{"compound": "PbTiO₃", "space_group": "Cmc2₁, No. 36", "method": "DFT-HSE06", "formation energy [eV/atom]": -2.29, "measured": "PbTiO3 (P4mm): formation enthalpy = -1194 kJ/mol (298 K, Kubaschewski's thermochemical tables)"}
{"compound": "TaOBr₂", "space_group": "C2/m, No. 12", "method": "vdW-DF-cx", "formation energy [eV/atom]": -1.63}